* 2H-cuprous aluminate [P6_3/mmc]: DFT (r2SCAN) average volume per atom 9.9 Å³/atom; vs expt.: volume = 9.99 Å³/atom (diffraction)
* francium scandium telluride FrScTe2 [P6_3/mmc]: DFT (PBEsol) average volume per atom 35.1 Å³/atom
* zinc-blende GaN [F-43m], at 8 GPa: HSEsol average volume per atom 10.7 Å³/atom; vs expt.: GaN (P63mc) at ambient pressure: volume = 11.52 Å³/atom (diffraction)
* intermetallic IrRuCu2Al4 [P3m1]: DFT (r2SCAN) average volume per atom 14.4 Å³/atom
* fluorite-type PtSn2 [Fm-3m]: optB88-vdW average volume per atom 24.4 Å³/atom; vs expt.: volume = 22.19 Å³/atom (diffraction)
* rock-salt NaBr [Fm-3m]: PET-MAD-S 1.6 (machine-learned potential) average volume per atom 26.3 Å³/atom; vs expt.: volume = 26.65 Å³/atom (305 K, diffraction)
* TaCu5 [P4/mmm]: r2SCAN+SOC average volume per atom 12.6 Å³/atom
* B2NP [I-42d], at 6 GPa: DFT (r2SCAN) average volume per atom 8.4 Å³/atom
* K2GeH6 [P-3m1]: rMS-RPBEl average volume per atom 15.1 Å³/atom
* radium yttrium molybdenum oxide Ra2YMoO6 [Fm-3m]: DFT (r2SCAN) average volume per atom 15.2 Å³/atom
* Li2TaNbSe6 [R3]: DFT (PBEsol) average volume per atom 21.4 Å³/atom
* intermetallic V2Fe [P-3m1]: DFT (PBEsol) average volume per atom 11.7 Å³/atom